{"compound": "Ga₆AsN₅", "space_group": "#157", "method": "DFT-PBE", "effective mass of electrons [m_e]": 0.13}
{"compound": "α-PbO2-type GeO₂", "space_group": "#60", "system": "(001) face, 9.6 Å film", "method": "RPBE", "remark": "doubtful: it includes the strain energy of another functional's geometry", "E_surf [J/m2]": 0.9}
{"compound": "MnReS₄", "space_group": "#2", "system": "atomically thin sheet, 1 layer", "method": "DFT (LDA)", "CBM depth below vacuum [eV]": 4.8}
{"compound": "Y₃Sc₂In₃N₈", "space_group": "#6", "system": "Zr_{Sc} (site 2 of 2), 1 in 4", "method": "DFT-PBEsol", "remark": "doubtful", "cell spin magnetic moment [μ_B]": 0.001, "largest single-site spin moment (m_max) [μ_B]": 0.000}
{"compound": "Ti₃Co₃Si₂Ge", "space_group": "#174", "method": "DFT-PBEsol", "volume [Å^3/atom]": 13}
{"compound": "NiCuAl3", "space_group": "P-3m1", "system": "(11-20) surface, 8.1 Å film", "method": "DFT-r2SCAN", "remark": "doubtful", "electronic density of states near the Fermi level (within about 0.2 eV) [states/eV per atom]": 0.342}
{"compound": "InBTeF4", "space_group": "F-43m", "system": "neutral In vacancy, 28-atom cell, from the pure elements", "method": "PET-MAD-S 1.6 (machine-learned potential)", "defect formation energy [eV]": 3.1}
{"compound": "PbZnS₂", "space_group": "#186", "system": "Ag_{Pb}, 1 in 8", "method": "SevenNet-l3i5 (machine-learned potential)", "remark": "doubtful: it includes the strain energy of another functional's geometry", "ΔE_sub [eV]": 0.9}
{"compound": "Al₃InN₄", "space_group": "#215", "system": "v_{N}⁰, 32-atom cell", "method": "DFT-PBE", "average outward relaxation of the first-neighbor shell around the defect [Å]": 0.013, "maximum change in position of a host atom [Å]": 0.418}
{"compound": "CoSe", "space_group": "#129", "method": "PBE+D3(BJ)", "unit cell dimension a [Å]": 3.581, "lattice constant c [Å]": 5.272, "mass density [g/cm^3]": 6.776, "average nearest-neighbour interatomic distance [Å]": 2.302, "average interlayer distance d [Å]": 5.272, "expt.": "a = 3.717, c = 5.33 Å (298 K, powder X-ray diffraction); CoSe (phase not stated): density 7.65 g/cm³ (hexagonal)"}
{"compound": "Ga₂Al₂SiO₈", "space_group": "#12", "method": "MACE-MPA-0+D3(BJ) (machine-learned potential)", "remark": "without LO-TO splitting", "ω_max(Γ) [cm-1]": 846}
{"compound": "Pb₆SeS₅", "space_group": "#12", "method": "DFT-PBE", "volume [Å^3/atom]": 28}
{"compound": "ScGaN₂", "space_group": "#156", "system": "(11-20) face, 8.4 Å film", "method": "LAK", "calculated smallest valence-to-conduction band gap at the same k-point [eV]": 2.179}
{"compound": "Ti₃C₂F", "space_group": "#115", "method": "DFT-PBEsol", "unit cell dimension a [Å]": 2.901, "lattice constant c [Å]": 8.006}
{"compound": "Si₇Ge", "space_group": "#8", "method": "DFT-PBE", "volume [Å^3/atom]": 21}
{"compound": "Hf₄TiCrC₂N₄", "space_group": "#38", "method": "DFT-PBEsol", "volume [Å^3/atom]": 11}
{"compound": "GeSiC₂", "space_group": "#38", "system": "Bi_{Ge} (site 3 of 3), 1 in 8", "method": "rev-vdW-DF2", "unit cell dimension a [Å]": 6.568, "b-axis lattice constant [Å]": 6.395, "lattice constant c [Å]": 11.09, "average distance from the impurity site to the 3 nearest atoms [Å]": 2.059, "per-atom volume change ΔV/V_0 [%]": -0.808}
{"compound": "B3 ZnO", "system": "(110) face, 4.9 Å film", "method": "DFT-PBE", "ionisation energy [eV]": 5.9, "expt.": "ZnO (P63mc): ionisation energy 8 eV (approximate)"}
{"compound": "SnSSe", "space_group": "#8", "system": "atomically thin sheet, 2 layers", "method": "r2SCAN+D3(BJ)", "average nearest-neighbour interatomic distance [Å]": 2.615, "vertical height h between the lowest and highest atoms [Å]": 9.406, "average interlayer distance d [Å]": 6.165}
{"compound": "CdZn₃SO₃", "space_group": "#6", "system": "Ag_{Cd}, under +1.5% of biaxial strain in the (001) plane (on the ordered crystal's own axes), 1 in 4", "method": "DFT-PBEsol", "ΔE_sub [eV]": 2.3}
{"compound": "CaV₂O₆", "space_group": "#12", "system": "Va_{O}⁰ (site 1 of 3), 27-atom cell", "method": "DFT-PBE", "average outward relaxation of the first-neighbor shell around the defect [Å]": 0.117, "maximum change in position of a host atom [Å]": 0.250}
{"compound": "zinc-blende GaP", "system": "(110) face, 3.9 Å film", "method": "DFT-r2SCAN", "CBM depth below vacuum [eV]": 3.7, "expt.": "electron affinity 3.74 eV ((110) face, photoemission ionisation energy less the band gap)"}
{"compound": "Cu₃Sn", "space_group": "#194", "system": "(0001) face, 8.5 Å film", "method": "DFT-PBEsol", "E_vac − E_F [eV]": 4.5}
{"compound": "Ti₃Mo₃Al₂C₄", "space_group": "#156", "system": "W_{Mo} (site 3 of 3), 1 in 12", "method": "DFT-PBE", "unit cell dimension a [Å]": 3.023, "lattice constant c [Å]": 18.67, "average distance from the impurity site to the 3 nearest atoms [Å]": 2.109, "per-atom volume change ΔV/V_0 [%]": -0.001}
{"compound": "hexagonal FeGe", "space_group": "#191", "system": "Cᵢ⁰, 36-atom cell, Ge-rich", "method": "PET-OMat-S (machine-learned potential)", "defect formation energy [eV]": 3.0}
{"compound": "L10 PdZn", "system": "(101) face, 13.3 Å film", "method": "DFT-PBE", "E_vac − E_F [eV]": 4.6}
{"compound": "ScInN₂", "space_group": "#59", "system": "Mg_{Sc}, 25% Mg", "method": "DFT (LDA)", "unit cell dimension a [Å]": 3.207, "b-axis lattice constant [Å]": 4.538, "lattice constant c [Å]": 6.330, "average distance from the impurity site to the 6 nearest atoms [Å]": 2.255, "per-atom volume change ΔV/V_0 [%]": -0.748}
{"compound": "MgCdS₂", "system": "(11-20)-oriented film, about 8 Å thick ({110} on the underlying cubic axes), with Te for the outermost S", "method": "DFT-r2SCAN", "calculated smallest valence-to-conduction band gap at the same k-point [eV]": 1.779}
{"compound": "SnGe₃", "space_group": "#156", "system": "v_{Ge}⁰ (next to 4 Ge), 36-atom cell", "method": "DFT (LDA)", "average outward relaxation of the first-neighbor shell around the defect [Å]": -0.578, "maximum change in position of a host atom [Å]": 2.004}
{"compound": "VSi₂", "space_group": "#151", "system": "Va_{V}⁰, 27-atom cell, Si-rich", "method": "DFT-PBE", "defect formation energy [eV]": 1.7}
{"compound": "β-MgPd₃", "system": "(111) face, 9.0 Å film", "method": "WC", "remark": "doubtful: it includes the strain energy of another functional's geometry", "E_surf [J/m2]": 1.4}
{"compound": "KAuF4", "space_group": "I4/mcm", "system": "neutral Au-on-K antisite, 24-atom cell, from the pure elements", "method": "PBE+D3(BJ)", "defect formation energy [eV]": 6.3}